Computed values

compound & space group & system & method & remark & result & lab value \\
\hline
hexagonal La2Ni2Te & P-6m2, #187 & - & r2SCAN & - & ΔH_f -0.86 eV atom⁻¹ & - \\
MoN2H & P3m1 & - & r2SCAN & the magnetic order is undecided & maximum local magnetic moment 0.07 μ_B; magnetisation μ_0M 0.06 T; unsigned degree of spin polarisation at E_F 2 %; energy advantage of parallel spin alignment over the best alternative arrangement 1 meV per magnetic atom & - \\
CdGa2Te2Cl4 & P2/m & - & r2SCAN+rVV10 & - & minimum optical phonon frequency at q = 0 34 cm-1; max. Gamma-point phonon frequency (incl. LO/TO splitting) 412 cm-1 & - \\
orthorhombic MgPdIn & Pnma, #62 & - & r2SCAN, for the best-conducting or the mean polarisation & - & lowest plasmon energy ħω_p (highest-conductivity or averaged polarization) 12.71 eV & - \\
MgSeS & P213 & - & r2SCAN+rVV10 & - & static dielectric constant used in the polaron calculation 9.2 & - \\
cubic LiLa3S4 & Pm-3m, #221 & element: Li & PBEsol, harmonic & - & minimum PBEsol ω_opt at Γ (< 0 if imaginary) -11 cm-1; highest zone-centre vibrational frequency in PBEsol neglecting LO–TO splitting 276 cm-1; lowest cell-doubling zone-boundary phonon frequency from PBEsol (imaginary frequencies given as negative) -13 cm-1; maximum phonon frequency (PBEsol) 287 cm-1 & - \\
hexagonal BaPd3Zn2 & P6/mmm, #191 & - & r2SCAN & - & average volume per atom 19.2 A^3/atom & - \\
orthorhombic AgSeF5 & Fmm2, #42 & - & r2SCAN, averaged at 300 K & - & average hole effective mass 2.38 m₀ & - \\
KCaBi & P4/nmm & - & r2SCAN & - & ΔH_f -0.88 eV atom⁻¹ & - \\
Ru2CuSb & Fm-3m & element: Sb & PBEsol, harmonic & - & minimum PBEsol ω_opt at Γ (< 0 if imaginary) 139 cm-1; highest zone-centre vibrational frequency in PBEsol neglecting LO–TO splitting 222 cm-1; lowest cell-doubling zone-boundary phonon frequency from PBEsol (imaginary frequencies given as negative) 74 cm-1; most negative phonon frequency (PBEsol, 0 if no imaginary modes) 0 cm-1; maximum phonon frequency (PBEsol) 246 cm-1; average phonon frequency (PBEsol) 160 cm-1 & - \\
tetragonal BaMg2Pb2 & P4/nmm, #129 & - & r2SCAN+rVV10 & - & ΔH_f -0.52 eV atom⁻¹ & - \\
rhombohedral ThMgH6 & R-3m, #166 & start: r²SCAN & G0W0@r2SCAN & - & minimum over k of E_c(k) − E_v(k) in r2SCAN-based G0W0 4.07 eV; ΔE_g (direct minus fundamental, G0W0 from r²SCAN) 0.33 eV & - \\
monoclinic CoAlV2O8 & Cm, #8 & - & r2SCAN & - & average volume per atom 10.6 A^3/atom & - \\
monoclinic LaB3O6 & C2/c, #15 & - & r2SCAN & without LO-TO splitting & top zone-centre optical mode 1417 cm-1 & - \\
Ca2AuPBr2 & P63/mmc & - & r2SCAN & - & average volume per atom 27.5 A^3/atom & - \\
monoclinic KC2N3 & P2_1/m, #11 & - & HSE06+D3 & - & calculated E_g 3.91 eV & - \\
kesterite-type Cu2ZnGeSe4 & - & - & r2SCAN & - & ΔH_f -0.44 eV atom⁻¹ & - \\
Nb4CuSi & P4/mcc & - & r2SCAN & - & ρ_calc 7.93 g cm⁻³; energy relative to the most stable decomposition products 52 meV atom⁻¹; cohesive energy E_c 6.00 eV atom⁻¹; density of states at the Fermi level 0.85 per eV per atom & - \\
Li6O2(O2) & C2/m & - & r2SCAN & - & B_0 81 GPa & - \\
orthorhombic RbInSiO4 & Pna2_1, #33 & - & r2SCAN+rVV10 & - & magnetic moment 0.00 μB/atom & - \\
rhombohedral BaSiF6 & R-3m, #166 & - & r2SCAN & - & calculated smallest valence-to-conduction band separation at the same k-point 8.79 eV & - \\
rhombohedral Li3In3W2O12 & R3, #146 & - & HSE06 & - & calculated E_g 4.40 eV & - \\
rhombohedral Li8SrSi & R-3m, #166 & element: Sr & PET-MAD, harmonic, on a structure that the potential relaxed and DFT didn't & - & frequency of the softest zone-centre optic mode with a machine-learning interatomic potential (negative when imaginary) 74 cm-1; highest zone-centre mode wavenumber from an ML force field neglecting LO/TO splitting 402 cm-1; minimum phonon frequency over cell-doubling q-points with a machine-learned interatomic potential (negative values denote imaginary frequencies) 32 cm-1; imaginary soft-mode frequency from an ML potential (most negative value, 0 if none) 0 cm-1; MLIP maximum phonon frequency 406 cm-1; mean phonon frequency ⟨ω⟩ (MLIP) 234 cm-1 & - \\
hexagonal MgAg7 & P-6m2, #187 & - & r2SCAN & - & ρ_calc 9.31 g cm⁻³; energy relative to the most stable decomposition products 10 meV atom⁻¹; cohesive energy E_c 2.78 eV atom⁻¹; density of states at the Fermi level 0.29 per eV per atom & - \\
tetragonal NaInTe2 & I4/mcm, #140 & - & r2SCAN & - & ΔH_f -0.75 eV atom⁻¹ & - \\
orthorhombic CsSnI2Cl & Pnma, #62 & - & G0W0 with spin-orbit coupling & - & calculated E_g 3.50 eV & - \\
trigonal MgSb2O6 & P-31m, #162 & - & r2SCAN+rVV10 & - & ΔH_f -1.95 eV atom⁻¹ & MgSb2O6 (bystromite (tetragonal), P42/mnm): formation enthalpy = -1743 kJ/mol (powder, 298.15 K, high-temperature oxide melt solution calorimetry) \\
cubic YZr2Re & Fm-3m, #225 & - & r2SCAN & - & average volume per atom 20.9 A^3/atom & - \\
orthorhombic ScTeCl & Pmmn, #59 & gap: HSE06, wavelength: 589, thickness: 500 & HSE06 (with r2SCAN's spin-orbit coupling added) & - & calculated band gap with SOC 1.06 eV; calculated E_g^dir − E_g (with SOC) 0.26 eV & - \\
tetragonal MgAl2Si2 & I-42d, #122 & - & DD-r2SCANH & - & calculated E_g 0.37 eV & - \\
tetragonal Zr7Sn & I4/mmm, #139 & - & LDA & - & ΔH_f -0.17 eV atom⁻¹ & - \\
cubic Zr3TlN & Pm-3m, #221 & - & r2SCAN+rVV10 & - & ΔH_f -0.89 eV atom⁻¹ & - \\